Simulation summary

formula; symmetry; system; functional; remark; calculated band gap [eV]; experiment
zabuyelite (Li2CO3); -; -; HSE06+D3; -; 7.27; optical gap 7.5 eV (roughly, between 7.1 and 7.6 eV by the onset's assumed shape, at 295 K, by reflection electron energy loss spectroscopy)
monoclinic Bi1 O12 Pb3 V3; Cc; -; PBE; -; 2.62; -
monoclinic As1 Cu4 K1 S4; P2_1; at the r²SCAN equilibrium geometry; PBEsol-1/2; -; 2.21; -
tetragonal Cu2 O5 S2 Sc2 Sr3; I4/mmm; -; revPBE+D3; -; 2.07; band gap 3.14 eV (undoped)
Nd4InSbS9; P43212; on the r2SCAN structure; HISS; 4f levels left out; 3.54; Nd4InSbS9 (tetragonal): band gap 2.12 eV
alpha-KHF2; -; -; B3LYP; -; 9.31; -
wurtz-kesterite Li2ZnSnSe4; -; at the r²SCAN equilibrium geometry; PBE0; -; 3.23; band gap 2.0 eV (powder, diffuse reflectance)